Computed values

AgI (F-43m, No. 216) | r²SCAN+rVV10 | mean atomic volume: 34.6 Å³/atom; vs measured: volume = 34.31 Å³/atom (diffraction)